thortveitite-type Sc2Si2O7, silicon-site niobium (NbSi), on 1 of 8 sublattice sites by HSE06 -> calculated widest gap near the Fermi level 4.212 eV, calculated gap between filled and empty levels 1.906 eV, net spin moment of the cell 1 μB, largest spin moment on one atom 0.458 μB
CaB2SiO6 in R-3 by evGW@r²SCAN -> calculated widest gap near the Fermi level 9.698 eV, calculated gap between filled and empty levels 9.698 eV
BaHBr2 in P2/m, barium-site europium (EuBa) (10-fold site), on 1 of 8 sublattice sites by HSE06 (remark: doubtful) -> calculated widest gap near the Fermi level 4.127 eV
rock-salt InN in Fm-3m, indium-site palladium (PdIn), 6.25% Pd substitution by HSE06 (remark: doubtful: a missing or small moment may come from starting with too little spin, or none) -> calculated widest gap near the Fermi level 0.957 eV, calculated gap between filled and empty levels 0.000 eV [experimental value: undoped InN (wurtzite, P63mc): band gap = 0.7 eV (298 K, approximate)]
Y4Sc3InN8 in P2/m, neutral nitrogen vacancy (VN) (site 2 of 4), 32-atom supercell by GGA-PBEsol -> calculated widest gap near the Fermi level 0.489 eV, calculated gap between filled and empty levels 0.000 eV
HgZn5Se3Te3 in Cm, neutral zinc vacancy (VZn) (site 4 of 5), 36-atom supercell by GGA-PBEsol -> calculated widest gap near the Fermi level 0.509 eV, calculated gap between filled and empty levels 0.000 eV
ScAlN2 in R3m, neutral Sc vacancy (site 1 of 2), 32-atom cell by LDA (remark: doubtful: the moment doesn't fit the electron count, so bands are partly filled on this k-mesh) -> calculated widest gap near the Fermi level 2.062 eV, calculated gap between filled and empty levels 0.000 eV
GaAlBAs3 in Imm2 by B3PW91 -> calculated widest gap near the Fermi level 2.041 eV, calculated gap between filled and empty levels 2.041 eV
gamma-TeO2, tellurium-site beryllium (BeTe), on 1 of 8 sublattice sites by CAM-B3LYP -> calculated widest gap near the Fermi level 7.298 eV, calculated gap between filled and empty levels 7.298 eV [experimental value: undoped TeO2 (α, P41212): optical gap = 3.75 eV]
Sc2InAl3N6 in P-3m1, neutral Sc-on-Al antisite (site 2 of 2), 48-atom cell by LDA -> calculated widest gap near the Fermi level 1.012 eV, calculated gap between filled and empty levels 1.012 eV
In5GaP2As4 in P3m1, neutral antisite gallium on the indium sublattice (GaIn) (site 2 of 5), 36-atom supercell by HSE06 -> calculated widest gap near the Fermi level 0.438 eV, calculated gap between filled and empty levels 0.438 eV
Pb3SnSe4 in Pmn2_1 by r²SCAN+rVV10 -> calculated widest gap near the Fermi level 0.338 eV, calculated gap between filled and empty levels 0.338 eV
alpha-NiMoO4, nickel-site magnesium (MgNi) (site 1 of 2), on 1 of 4 sublattice sites by GW (G0W0 from r²SCAN) -> calculated widest gap near the Fermi level 3.986 eV, calculated gap between filled and empty levels 3.986 eV [experimental value: undoped NiMoO4 (C2/m): band gap = 2.2 eV]
RhGaSe3, nanosheet by GGA-PBEsol -> calculated widest gap near the Fermi level 0.781 eV, calculated gap between filled and empty levels 0.781 eV
palmierite-type Sr3V2O8, oxygen-site hydrogen (H_O) (2-fold site), on 1 of 16 sublattice sites by r²SCAN+rVV10 (remark: doubtful: the cell's symmetry or starting geometry may have kept it from a lower structure) -> calculated widest gap near the Fermi level 3.292 eV, calculated gap between filled and empty levels 0.000 eV [experimental value: undoped Sr3V2O8 (R-3m): band gap = 3.45 eV (powder, 295 K, UV-visible diffuse reflectance)]
PbTiO3 in P21/m by GGA-PBEsol (remark: doubtful: it relaxed to a cell whose proportions differ from the given one's by over 8%) -> calculated widest gap near the Fermi level 2.974 eV, calculated gap between filled and empty levels 2.974 eV
MgGeP2 in I-42d, Bi substituting for Mg, 1 in 10 by r²SCAN -> calculated widest gap near the Fermi level 0.558 eV, calculated gap between filled and empty levels 0.000 eV [experimental value: undoped MgGeP2 (sphalerite, F-43m): band gap = 2.0 eV]
HfSn3S4Se4 in P3m1, neutral Sn vacancy (site 2 of 3), 36-atom cell by HSE06+D3(BJ) -> calculated widest gap near the Fermi level 1.313 eV, calculated gap between filled and empty levels 1.313 eV
stannite Cu2CdGeSe4 in I-42m by HSE06 -> calculated widest gap near the Fermi level 0.921 eV, calculated gap between filled and empty levels 0.921 eV [experimental value: band gap = 1.29 eV (α, stannite type)]
Cd3Zn2SeTe4 in R3m by HSEsol -> calculated widest gap near the Fermi level 1.236 eV, calculated gap between filled and empty levels 1.236 eV
Zr2TiGeO8 in C222, neutral antisite zirconium on the titanium sublattice (ZrTi), 48-atom supercell by HSE06 -> calculated widest gap near the Fermi level 4.596 eV, calculated gap between filled and empty levels 4.596 eV
TlCdZrF7 in Cmcm, cadmium-site gold (AuCd), on 1 of 4 sublattice sites by RS-DDH -> calculated widest gap near the Fermi level 5.159 eV, calculated gap between filled and empty levels 5.159 eV, net spin moment of the cell 1 μB, largest spin moment on one atom 0.709 μB
Ga9TeSe5S3 in P31m, middle pair by HSE06+D3 -> calculated widest gap near the Fermi level 1.761 eV, calculated gap between filled and empty levels 1.761 eV
MgCd4S2Se3 in Cm by M06-2X -> calculated widest gap near the Fermi level 4.206 eV, calculated gap between filled and empty levels 4.206 eV
chalcopyrite AgAlS2, silver-site iron (FeAg), on 1 of 8 sublattice sites by HSE06 -> calculated widest gap near the Fermi level 1.303 eV, calculated gap between filled and empty levels 1.247 eV, net spin moment of the cell 3 μB, largest spin moment on one atom 2.805 μB [experimental value: undoped AgAlS2 (I-42d): band gap = 3.13 eV (single crystal, room-temperature gap)]
c-Zr3N4 in I-43d, Y substituting for Zr, 1 in 12 by HSE06 -> calculated widest gap near the Fermi level 1.616 eV, calculated gap between filled and empty levels 0.000 eV [experimental value: undoped Zr3N4 (cubic (c-Zr3N4), I-43d): band gap = 1.6 eV]
PdTeI2, iodine-site sulfur (SI) (2-fold site) in a sheet, 6.25% S substitution by r²SCAN -> calculated widest gap near the Fermi level 0.514 eV, calculated gap between filled and empty levels 0.000 eV
Al11RhO18 in Cm, near configuration by GGA-PBEsol -> calculated widest gap near the Fermi level 2.144 eV, calculated gap between filled and empty levels 2.144 eV
wurtzite-stannite Cu2CdSiS4 by HSE06 -> calculated widest gap near the Fermi level 2.335 eV, calculated gap between filled and empty levels 2.335 eV [experimental value: band gap = 2.45 eV (orthorhombic)]
Ba2SrUO6 in R-3, neutral antisite strontium on the barium sublattice (SrBa), 30-atom supercell by r²SCANh -> calculated widest gap near the Fermi level 3.572 eV, calculated gap between filled and empty levels 3.572 eV
Ag2CdI4 in I-42m, neutral silver vacancy (VAg), 35-atom supercell by GFN1-xTB (tight binding) -> calculated widest gap near the Fermi level 2.883 eV, calculated gap between filled and empty levels 0.000 eV
rock-salt GaN in Fm-3m, Co substituting for Ga, 6.25% Co by PBE0 -> calculated widest gap near the Fermi level 2.752 eV, calculated gap between filled and empty levels 2.752 eV [experimental value: undoped GaN (2H, P63mc): band gap = 3.39 eV (direct)]